According to DFT-PBE, TaVCo (Amm2) has a mean atomic volume of 13.8 Å³/atom. According to DFT-PBEsol, Mo2RhPt (Pmm2) (under biaxial strain of +0.8% in the (100) plane) has an a of 2.747 Å, a lattice parameter b of 4.457 Å, a unit-cell parameter c of 4.819 Å, a theoretical density of 13.79 g/cm^3, a mean nearest-neighbor separation of 2.738 Å and a shortest center-to-vertex distance in the Mo coordination polyhedron of 2.736 Å. According to revTPSS, B27 iron monoboride (under biaxial strain of -2.25% in the (001) plane) has a net spin moment of 0.61 μB per atom. When unstrained FeB (Pnma) is measured, the saturation moment per atom is 0.549 μB (powder, magnetometry). At the rigid-ion Morse (force field) level, BaSrTi2O6 (BST50) (P4/mmm) (pressurized to 3 GPa) shows a mean atomic volume of 12.2 Å³/atom. At the DFT-PBE level, half-Heusler MgAuSn shows a theoretical density of 8.184 g/cm^3, a mean nearest-neighbor separation of 2.819 Å, an a of 6.510 Å and a mean bond length between the Au site and its 8 nearest neighbours of 2.819 Å. In the lab, it shows a = 6.41 Å (filled zinc blende type). According to DFT-PBEsol, Ag9Pd5 (P3m1) (lattice parameters set to Ag9In5 values) (remark: doubtful) has a D(E) averaged from about 0.4 eV below to about 0.4 eV above EF of 0.685 states/eV per atom. At the PET-OMat-S (machine-learned potential) level, HfVS4 (P-4m2) shows a ΔEf of -0.86 eV/atom. According to DFT (r2SCAN), Mg4CBr4 (I4/mmm) (pressurized to 1.5 GPa) has a volumetric strain of -2.466 %. According to revPBE, NiCu (Pm-3m) has a mean Fermi speed of 2.059 10⁵ m/s and a max. atomic spin moment ms of 0.203 μB. At the DFT-PBE level, Sr2CuWO6 (strontium copper tungstate) (I4/m) (remark: doubtful) shows a D(E) averaged from about 0.2 eV below to about 0.2 eV above EF of 0.111 states/eV per atom and a spin polarisation of the electronic states near the Fermi level of -42.65 %. According to DFT (LDA), Ni3SnPbS2 (R-3m) (under biaxial strain of +2% in the (0001) plane) has a computed VBM–CBM gap of 0.00 eV. At the HSEsol level, Sc2BN3 (P-3m1) shows a computed VBM–CBM gap of 1.07 eV. According to DFT-PBE, a two-dimensional crystal of VSeTe (lattice parameters set to MoSeTe values) has a net spin moment of 0.33 μB per atom. According to DFT-PBEsol, PdCuSn2 (P-3m1) has a theoretical density of 8.898 g/cm^3, a mean nearest-neighbor separation of 2.662 Å, an a of 4.076 Å, a unit-cell parameter c of 5.285 Å and a mean bond length between the Pd site and its 8 nearest neighbours of 2.698 Å. According to DFT-PBE, δ-titanium dihydride (remark: doubtful: the cell is unstable against strain in DFT) has a c11 of 119.6 GPa, a c12 of 151.1 GPa and a c44 of -15.93 GPa. According to DFT-PBE, Ni2AgInBi (P3m1) has a D(E) averaged from about 0.2 eV below to about 0.2 eV above EF of 0.357 states/eV per atom. According to DFT (r2SCAN), In2Ga5AlN8 (P3m1) has a computed VBM–CBM gap of 0.87 eV. At the DFT-PBE level, W3MoS4Se4 (Pm) (+1.5% [010] uniaxial strain, lateral dimensions fixed) shows a harmonic mean of the directional hole effective masses of 0.752 m_e. According to MACE-MPA-0 (machine-learned potential), In2GaP3 (Cm) (ordered variant in P1) has a ΔEf of -0.28 eV/atom. At the DFT-PBE level, LuTaO4 (lutetium tantalate) (Cmmm) shows a lowest optical-branch frequency at the BZ center (negative for an imaginary mode) of -93.44 cm-1, a ⟨ε∞⟩ of 4.791 and an isotropically averaged refractive index n(λ → ∞) of 2.189. Experiment gives LuTaO4 (M'-type fergusonite, P2/a, P2/c) an electronic permittivity of 4.18 (ceramic, 300 K, infrared reflectivity fit). According to MACE-MPA-0 (machine-learned potential), RbLiSO4 (rubidium lithium sulfate) (P63) has an incompressibility of 35 GPa. At the DFT-PBE level, PbCu2 (I4/mmm) shows a computed VBM–CBM gap of 0.00 eV. At the revPBE level, matlockite (PbFCl) (pressurized to 2 GPa) shows a computed VBM–CBM gap of 3.54 eV. In experiments on PbFCl (P4/nmm) at ambient pressure, the optical gap is 4.59 eV (single crystal, transmission edge). According to DFT-PBE, Al6ScInN8 (R-3m) (+2% biaxial strain in the (0001) plane) has a computed smallest valence-to-conduction band gap at the same k-point of 2.297 eV.